DFT results

| Crystal | Space group | System | Method | Remark | Average volume per atom [Å3/atom] | lab value |
|---|---|---|---|---|---|---|
| NiAs-type IrSn | - | - | DFT (PBEsol) | - | 19.2 | volume 19.05 Å³/atom (diffraction) |
| YMoSn | P4/nmm | - | DFT (PBEsol) | - | 21.8 | - |
| half-Heusler lanthanum platinum bismuthide | F-43m | - | HISS+SOC | - | 27.4 | - |
| SrAuPdSi2 | I-4m2 | - | r²SCAN+SOC | - | 19.0 | - |
| Mg3Sc4Ru | P4/mmm | - | BEEF-vdW | - | 21.9 | - |
| ordered CdSe0.5S0.5 | P3m1 | superlattice with 1/1 periodicity | Stillinger-Weber (force field) | - | 26.2 | - |
| half-Heusler VCoSn | F-43m | - | HSE06 hybrid DFT | - | 15.6 | - |
| MoRh | P-6m2 | - | OFR2 | - | 14.4 | - |
| BaSrCrTaO6 | F-43m | - | r2SCAN meta-GGA | not the ground state | 12.7 | - |
| disodium hexafluorozirconate | P-62m | - | r2SCAN meta-GGA | - | 11.2 | Na2ZrF6 (P21/c): volume 13.34 Å³/atom (diffraction) |
| Ga2B3As3Sb2 | Imm2 | pressure: 16 GPa | PET-MAD-S 1.6 (machine-learned potential) | - | 16.5 | - |
| NaIrTe2 | P63/mmc | -1.5% biaxial strain in the (0001) plane | HSE06 hybrid DFT | - | 25.5 | - |
| Bi4As2Se3 | P-3m1 | -1% uniaxial deformation along [1-100] | r²SCAN+D3(BJ) | - | 27.8 | - |
| Zr2WSi6 | C222 | - | r2SCAN meta-GGA | - | 15.4 | - |
| KNa3C4N4 | Pm | - | DFT-LDA | - | 26.9 | - |
| HgZn7S6Te2 | P3m1 | (0001) in-plane biaxial strain of +2% | r2SCAN meta-GGA | - | 23.1 | - |
| Ca3Zn3S5Se | P3m1 | - | PET-OMAD-S (machine-learned potential) | - | 24.8 | - |
| La4Zn2O | I4/mmm | - | r2SCAN meta-GGA | - | 27.0 | - |
| MgZnGeSeS3 | P1 | - | r2SCAN meta-GGA | - | 22.6 | - |
| TaW2Mo | Immm | at 8 GPa | HISS | - | 15.7 | - |
| TaRuRhNi | Pmmm | - | DFT (PBEsol) | - | 13.5 | - |
| OsRuSb4 | P2/m | - | DFT (PBEsol) | - | 21.1 | - |
| ordered Sn0.5Ge0.5 | P-6m2 | - | DFT (PBEsol) | - | 28.6 | - |
| BaZnAlSi2 | I-4m2 | - | rev-vdW-DF2 | - | 21.3 | - |